Computed values

At the PBEsol level, trigonal NbW2 intermetallic (P-3m1) shows a volume of 16.2 Å³/atom.
At the MEAM (force field) level, monoclinic Mn2Fe3 intermetallic (C2/m) shows a volume of 12.0 Å³/atom.
At the LDA level, rock-salt LiCl (Fm-3m) shows a volume of 15.5 Å³/atom. In the lab, it shows a volume of 17.00 Å³/atom (diffraction).
According to PBEsol, orthorhombic magnesium molybdenum oxide MgMoO4 (Cmcm) has a volume of 13.1 Å³/atom. Measurements on MgMoO4 (C2/m) find a volume of 13.23 Å³/atom (293 K, diffraction).
According to PET-OMat-S (machine-learned potential), W2MoSi6 (C222) has a volume of 13.6 Å³/atom.
According to PBEsol, rhombohedral PbSi4C5 (R3m) has a volume of 11.7 Å³/atom.
According to rev-vdW-DF2, 2H-WSe2 has a volume of 20.6 Å³/atom. Measurements on WSe2 (P63/mmc) find a volume of 20.15 Å³/atom (diffraction).
At the AM05 level, rock salt TiC shows a volume of 9.9 Å³/atom. Experimentally, TiC (Fm-3m) has a volume of 10.13 Å³/atom (diffraction).
According to SevenNet-l3i5 (machine-learned potential), rhombohedral indium scandium aluminum oxide InScAl2O6 (R3) has a volume of 10.3 Å³/atom.
According to PBE+D3(BJ), Bi3SbTe6 (Cm) has a volume of 33.1 Å³/atom.
At the PBEsol level, Li2AlGaC2 (P-4m2) (remark: doubtful) shows a volume of 9.9 Å³/atom.
At the LDA level, trigonal ordered CdSe0.5Te0.5 (P3m1) shows a volume of 29.7 Å³/atom.
According to PBEsol, tetragonal TiWAgCu2 intermetallic (I4mm) has a volume of 14.1 Å³/atom.
At the LDA level, rhombohedral lead titanium chloride PbTiCl6 (R3) shows a volume of 24.8 Å³/atom.
At the LDA level, monoclinic vanadium ruthenium iridium oxide VRu2IrO8 (Pm) shows a volume of 10.0 Å³/atom.
According to PET-OMat-S (machine-learned potential), orthorhombic scandium indium nitride Sc2InN3 (Immm) has a volume of 12.0 Å³/atom.
At the PBE+D3(BJ) level, monoclinic ordered In0.75Ga0.25Se (Cm) shows a volume of 28.1 Å³/atom.
At the PBEsol level, monoclinic In3Ga3P3SbAs2 (Cm) shows a volume of 25.0 Å³/atom.
At the PET-OMAD-S (machine-learned potential) level, CdO (F-43m) shows a volume of 16.2 Å³/atom. When CdO (Fm-3m) is measured, the volume is 12.95 Å³/atom (diffraction).
At the optB88-vdW level, monoclinic hafnium zirconium titanium telluride Hf2ZrTiTe8 (P2/m) shows a volume of 29.9 Å³/atom.
At the r2SCAN+rVV10 level, anti-Ruddlesden–Popper Ca4As2O shows a volume of 22.4 Å³/atom.
At the PBEsol level, tetragonal ordered CdSe0.5S0.5 (P-4m2) shows a volume of 26.5 Å³/atom.
According to SevenNet-0 (machine-learned potential), orthorhombic barium lead titanium oxide BaPbTi2O6 (Pmm2) has a volume of 14.1 Å³/atom.
At the r2SCAN level, Hg7Se2Te5 (Cm) shows a volume of 33.8 Å³/atom.
At the SevenNet-l3i5 (machine-learned potential) level, rhombohedral TiSiC2 (R3m) shows a volume of 12.0 Å³/atom.
According to MACE-MPA-0 (machine-learned potential), tetragonal CsPbBrCl2 (P4/mmm) has a volume of 39.9 Å³/atom.
According to PBE, monoclinic strontium zirconium tin oxide Sr2ZrSnO6 (C2/m) has a volume of 14.2 Å³/atom.
At the PBE+D3(BJ) level, NbSSe (R3m) shows a volume of 19.6 Å³/atom.
According to PET-OMat-S (machine-learned potential), rhombohedral ordered InP0.8As0.2 (R3m) has a volume of 27.1 Å³/atom.
According to r2SCAN+D3(BJ), rhombohedral Sc4Sb3AsSe8Te4 (R3m) has a volume of 26.6 Å³/atom.
At the PET-OMat-S+D3(BJ) (machine-learned potential) level, rhombohedral MnBi2Se2Te2 (R-3m) shows a volume of 28.4 Å³/atom.
At the rev-vdW-DF2 level, HfTi3S8 (P-3m1) shows a volume of 19.3 Å³/atom.